monoclinic NaInP (space group C2/m), germanium incorporated on the phosphorus sublattice (GeP), site fraction 1/12 | r2SCAN | lattice constant a 10.36 Å | lattice constant b 4.156 Å | lattice constant c 7.224 Å | mean distance from the doped site to its 7 nearest neighbours 2.887 Å | change in volume per atom 0.750 %
cubic TiMnCoPt (space group F$\bar{4}$3m) | PBEsol+DMFT | largest lasting moment of a d shell in the paramagnet 3.670 μB | largest instantaneous moment of a d shell 3.800 μB
Sr2PAt (space group R-3m) | B1WC | calculated widest gap near the Fermi level 2.229 eV | calculated gap between filled and empty levels 2.229 eV
hexagonal Co$_2$Al$_5$ (space group P6$_3$/mmc), nickel incorporated on the cobalt sublattice (NiCo) (6-fold site), site fraction 1/8 | HSE06 | density of states within about 0.4 eV of the Fermi level 0.190 states/eV per atom
LiCuIn2Se4 (space group I-42m), neutral In vacancy, 32-atom cell | MS-B86bl | calculated widest gap near the Fermi level 0.559 eV | calculated gap between filled and empty levels 0.000 eV; vs measured: undoped LiCuIn2Se4 (alloy, I-42d): band gap 1.5 eV
tetragonal BaNb$_4$O$_6$ (space group P4/mmm), lead incorporated on the niobium sublattice (PbNb) (5-fold site), 25% Pb doping | optB86b-vdW | density of states within about 0.4 eV of the Fermi level 0.165 states/eV per atom
rhombohedral Be$_3$Nb (space group R$\bar{3}$m), vanadium incorporated on the niobium sublattice (16-fold site), site fraction 1/12 | r2SCAN | substitution energy 0.10 eV
Mg2GaAl3O8 (space group R3m) | HSE06 | calculated widest gap near the Fermi level 5.473 eV | calculated gap between filled and empty levels 5.473 eV